First-principles data

* VAu₄ (space group C2/m): PBEsol+SOC mean density of states in a window of roughly ±0.4 eV centred on E_F 0.777 states/eV per atom, highest spin magnetic moment among all atomic sites 2.005 μB, largest magnitude of the atomic orbital moment μ_L 0.070 μB [experiment: VAu4 (I4/m): ordered moment 1 μB (for V, pulsed-field magnetization)]
* Nb2Ru (space group Fmmm): OFR2 mean density of states in a window of roughly ±0.4 eV centred on E_F 0.879 states/eV per atom